## Al₆C₃N₂ [R3̄m, #166]
r2SCAN results
cell volume per atom: 10.8 A^3/atom
measured: volume 11.08 Å³/atom (diffraction)

## Mo₂Nb₃Ta₂ [I4mm, #107]
r2SCAN results
cell volume per atom: 17.2 A^3/atom

## Ba₈Sb₁₀O₂₇ [R3, #146]
r2SCAN results
cell volume per atom: 15.9 A^3/atom

## Sc₂NaS₃ [P6₃/mmc, #194]
r2SCAN results
cell volume per atom: 19.3 A^3/atom

## NiAs-type TiSb [P63/mmc]
LDA results
cell volume per atom: 20.7 A^3/atom
measured: volume 22.91 Å³/atom (diffraction)

## GeSe₂ (germanium(IV) selenide) [R3̄m, #166]
r2SCAN+rVV10 results
cell volume per atom: 22.9 A^3/atom

## TiNiGa [P-62m]
PBEsol results
cell volume per atom: 13.4 A^3/atom
measured: volume 14.08 Å³/atom (diffraction)

## DyZr3Ir2 [Pmc21]
r2SCAN results
cell volume per atom: 21.3 A^3/atom

## CaSb₃O₆ [R3̄, #148]
r2SCAN+rVV10 results
cell volume per atom: 15.2 A^3/atom

## Ga2S3 [R-3c]
r2SCAN results
cell volume per atom: 18.2 A^3/atom
measured: Ga2S3 (Cc): volume 21.34 Å³/atom (294 K, diffraction)

## PbAs2O6 [P-31m]
r2SCAN results
cell volume per atom: 12.8 A^3/atom

## Nb₂Cu₃K₃Se₈ [C2/c, #15]
r2SCAN+rVV10 results
cell volume per atom: 26.8 A^3/atom

## Ag₃Sr [Pnma, #62]
r2SCAN results
cell volume per atom: 23.6 A^3/atom

## GeSb₂Te₄ (GST-124) [R3m, #160]
HSE06+D3 results
cell volume per atom: 29.6 A^3/atom

## Rh₅NiTa₂ [Pbam, #55]
revTPSS results
cell volume per atom: 13.9 A^3/atom

## La₄Te₃ [I4̄3d, #220]
r2SCAN+rVV10 results
cell volume per atom: 31.5 A^3/atom

## MoFeLaCaO₆ [Pc, #7]
r2SCAN+U results
cell volume per atom: 12.2 A^3/atom

## Ti8C5 [R-3m]
r2SCAN results
cell volume per atom: 12.4 A^3/atom

## Ba3In2O6 [I4/mmm]
r2SCAN+rVV10 results
cell volume per atom: 17.2 A^3/atom
measured: volume 17.29 Å³/atom (diffraction)

## Ta₂Zr₄C₅ [C2/m, #12]
r2SCAN results
cell volume per atom: 13.4 A^3/atom

## La₄GeP₂ [I4̄2d, #122]
r2SCAN+rVV10 results
cell volume per atom: 27.0 A^3/atom

## Hg5Se4S [R3m]
r2SCAN results
cell volume per atom: 28.8 A^3/atom

## Ba3OTe [Pm-3m]
r2SCAN+rVV10 results
cell volume per atom: 30.4 A^3/atom

## LuCu4Al8 [I4/mmm]
r2SCAN results
cell volume per atom: 14.8 A^3/atom

## SnZn₂PbN₄ [Pmn2₁, #31]
HSE06 results
cell volume per atom: 13.9 A^3/atom

## Ho₂O₂S (holmium oxysulfide) [P3̄m1, #164]
r2SCAN+rVV10 results
cell volume per atom: 15.9 A^3/atom

## ThAgCsS₃ [Cmcm, #63]
r2SCAN+rVV10 results
cell volume per atom: 28.4 A^3/atom

## Sr₃Ge₂O₇ [P2₁/c, #14]
r2SCAN+rVV10 results
cell volume per atom: 16.1 A^3/atom

## Pt₉MnLi₂ [P4/mmm, #123]
r2SCAN results
cell volume per atom: 14.5 A^3/atom

## BeInAlTe4 [I-4]
r2SCAN results
cell volume per atom: 30.9 A^3/atom

## Sc3O4Cl [Cmcm]
r2SCAN results
cell volume per atom: 13.8 A^3/atom

## Fe₂ErB₂ [I4/mmm, #139]
r2SCAN results
cell volume per atom: 11.3 A^3/atom
measured: volume 11.60 Å³/atom (diffraction)